DFT results

compound  symmetry  functional  cell volume per atom [Å³ per atom]  observed
KCu2TiCl8  P-1  r2SCAN+U+rVV10  24.5  -
AuBr4Tl2  P4/mmm, no. 123  r2SCAN+rVV10  33.6  -
TiW  Cmmm, no. 65  r²SCAN  16.0  -
Ge2Ru2Sr  I4/mmm, no. 139  r²SCAN  19.3  -
Ti8V2Ir  C2/m  r²SCAN  16.2  -
C8H12CuN18O6  P-1, no. 2  r2SCAN+rVV10  9.5  volume 9.85 Å³/atom (100 K, diffraction)
Ga3IrY2  Cm, no. 8  r²SCAN  19.7  -
Ag2La3Pd7  R-3m, no. 166  r²SCAN  19.7  -
Co4GaNi15  P4/mmm, no. 123  r²SCAN  10.7  -
Li3Se6V2Zr  C2/m, no. 12  r²SCAN  19.5  -
La2PtZn5  Cmcm, no. 63  r²SCAN  20.2  -
La2Na3PuSe6  C2/m, no. 12  r2SCAN+rVV10  27.5  -